DFT results

We ran SevenNet-l3i5 (machine-learned potential) on CaNa₂ZrS₄ (Pc, No. 7) (remark: without LO-TO splitting) and found that its highest optical phonon frequency at Γ is 331 cm^-1.

When In₂Al₂P₃Sb (Cmm2, No. 35) is calculated with PET-OMAD-S (machine-learned potential), the lowest optical phonon frequency at Γ (imaginary shown as negative) is 48.74 cm^-1.

When GeSi₂C₂Sn (P3m1, No. 156) ((0001) biaxial strain, ε = +2.4%) is calculated with GGA-PBEsol, the lattice strain Δd/d_0 of the (0001) planes is -0.923 %.

When MgNi₃O₄ (R3̄m, No. 166) ((112̄0) biaxial strain, ε = -1.2%) is calculated with GGA-PBEsol, the lattice strain Δd/d_0 of the (112̄0) planes is 1.100 %.

When LiVH₄ (I4₁md, No. 109) is calculated with GGA-PBEsol (remark: not the ground state), the calculated density is 2.179 g/cc, the average nearest-neighbor distance ⟨d_NN⟩ is 1.736 angstrom, the length of lattice vector a is 5.566 angstrom, the lattice constant c is 6.093 angstrom and the average nearest-neighbor distance at the 3-coordinate H site is 1.810 angstrom.

When Mn₃Ni (Pm3̄m, No. 221) is calculated with MACE-MPA-0 (machine-learned potential), the formation energy from the elements is -0.05 eV/atom.

When InGaSb2 (Cm) (+1.2% biaxial strain in the (100) plane) is calculated with PET-OMAD-S (machine-learned potential), the cell volume per atom is 32.0 Å3/atom.

When W2MoO9 (Cmmm) is calculated with rSCAN (remark: doubtful: it includes the strain energy of another functional's geometry), the formation energy from the elements is -2.20 eV/atom.

We ran WC on Nb₆PtPd (P4/mmm, No. 123) (using the V₆PtPd cell parameters) and found that its DOS near E_F (about ±0.2 eV) is 0.797 states/eV per atom.

When Ba₂ZrTiO₆ (Pmm2, No. 25) is calculated with GGA-PBE, the length of lattice vector a is 4.139 angstrom, the lattice constant b is 8.179 angstrom, the lattice constant c is 4.215 angstrom, the calculated density is 5.932 g/cc and the average nearest-neighbor distance ⟨d_NN⟩ is 2.152 angstrom.

When InCuBr3 (P21/c) is calculated with PET-OMat-S (machine-learned potential) (remark: without LO-TO splitting), the highest optical phonon frequency at Γ is 214 cm^-1.

When MgRuO₃ (C2/c, No. 15) is calculated with MACE-MPA-0 (machine-learned potential), the cell volume per atom is 11.8 Å3/atom.

We ran Tersoff (force field) on C (Fd-3m) (-1.5% uniaxial strain along [110], other dimensions held) and found that its strain energy is 5.008 meV/atom and its uniaxial stress σ (positive in tension) is -19.09 GPa.

When Hg₂ZnTe₃ (C2, No. 5) (-0.5% uniaxial strain parallel to [100]) is calculated with DFT-LDA, the computed energy band gap is 0.56 eV.

When Tl₂CsScF₆ (I4/m, No. 87) is calculated with GGA-PBEsol, the effective mass of electrons is 0.53 m_0.

We ran PET-OMat-S (machine-learned potential) on Cd₂SSe (I2₁2₁2₁, No. 24) and found that its cell volume per atom is 28.0 Å3/atom.

When RbNa₃O₂ (P3̄m1, No. 164) (using the RbAg₃O₂ cell parameters) is calculated with PBE+D3, the computed energy band gap is 0.29 eV.

When GeSiO4 (P-6m2) is calculated with GGA-PBE, the effective mass of electrons is 0.52 m_0.

We ran GGA-PBE on Ba3RhMn2O9 (R3m) (remark: doubtful: it includes the strain energy of another functional's geometry) and found that its formation energy from the elements is -2.07 eV/atom.

We ran DFT-LDA on Sr2ZrTiO6 (Amm2) (started as Cm) (remark: doubtful: it includes the strain energy of another functional's geometry) and found that its total-energy difference E − E_Amm2 is -0.01 meV/atom.

We ran HSE06@PBE on PtPdSe₃S (P2₁, No. 4) (+3% uniaxial strain parallel to [010]) and found that its computed minimum direct energy gap is 1.243 eV.

We ran HSE06 hybrid DFT on Pb₂HfTiO₆ (R3m, No. 160) and found that its computed minimum direct energy gap is 4.283 eV.

When beta-NaFeO2-type zinc germanium nitride (+1.5% shear, axes [001] and [010]) is calculated with GGA-PBE, the direction-averaged hole mass m_h (harmonic mean) is 0.503 m_0.

Experiment gives ScN (Fm-3m) a volume of 10.94 Å³/atom (diffraction). When h-scandium nitride (P6₃/mmc, No. 194) is calculated with WC, the cell volume per atom is 13.2 Å3/atom.

When AuPtCd₂Pb₂ (F222, No. 22) is calculated with PBE+rVV10L (remark: doubtful), the DOS near E_F (about ±0.2 eV) is 0.497 states/eV per atom.

When InAs (wurtzite, P63mc) is measured, the band gap is 0.48 eV (nanostructure, 10 K, polarized photocurrent spectroscopy). When WZ indium arsenide (using the InP cell parameters) is calculated with GGA-PBEsol, the computed energy band gap is 0.00 eV.

When BAlAsSb (Pmm2, No. 25) (+1.5% uniaxial strain parallel to [010]) is calculated with GGA-PBEsol, the largest As–ligand distance in the first coordination shell is 2.442 angstrom and the mean strain normal to the load axis is -0.322 %.

We ran DFT-LDA on MnNi (Amm2, No. 38) (+3% [010] uniaxial strain, lateral dimensions fixed) and found that its magnetization M is 0.00 μ_B/atom.

When InSbSe2Te (R3m) (-1% biaxial strain in the (0001) plane) is calculated with GW (G₀W₀@PBE) (remark: doubtful: the step to a band edge, which was taken from another method's bands, may not hold here), the computed energy band gap is 0.33 eV.

We ran revPBE on CoNi₂Al₃ (C2/m, No. 12) and found that its DOS near E_F (about ±0.4 eV) is 0.595 states/eV per atom.

We ran GGA-PBEsol on CaTi₂GeO₆ (Fm3̄m, No. 225) (remark: doubtful) and found that its direction-averaged hole mass m_h (harmonic mean) is 1.264 m_0.

We ran GGA-PBEsol on AlB₂N₂As (Cm, No. 8) (remark: doubtful) and found that its direction-averaged hole mass m_h (harmonic mean) is 1.112 m_0.